Calculated properties

Crystal	Space group	Functional	Result	observed
Mg1 O3 Zr1	R-3	AFQMC on the volume (with the RPA's size correction)	AFQMC equilibrium volume 11.61 A^3/atom; AFQMC volume correction 0.1 %; AFQMC bulk modulus 151.1 GPa	-
AgZn2AlS4	I-4	AFQMC on the volume (with the RPA's size correction)	AFQMC equilibrium volume 20.41 A^3/atom; AFQMC volume correction 0.2 %; AFQMC bulk modulus 80.3 GPa	-
CsK2Sb	Fm-3m	AFQMC on the volume (with the RPA's size correction and r²SCAN+rVV10's curve)	AFQMC equilibrium volume 38.98 A^3/atom; AFQMC bulk modulus 15 GPa	-
chalcopyrite AgGaTe2	-	AFQMC on the volume (with the RPA's size correction)	AFQMC equilibrium volume 30.16 A^3/atom; AFQMC volume correction 0.1 %; AFQMC bulk modulus 49 GPa	volume = 29.51 Å³/atom (diffraction), bulk modulus = 41.2 GPa (by x-ray diffraction under pressure, on a powder)
MgAl2SiN4	I-42m	AFQMC on the volume (with the RPA's size correction)	AFQMC equilibrium volume 10.58 A^3/atom; AFQMC volume correction 0.9 %; AFQMC bulk modulus 195 GPa	-
Al2 Ca1 O4	C2221	AFQMC on the volume (with the RPA's size correction)	AFQMC equilibrium volume 13.11 A^3/atom; AFQMC volume correction 1.2 %; AFQMC bulk modulus 88.5 GPa	Al2 Ca1 O4 (P21/c): volume = 12.73 Å³/atom (diffraction)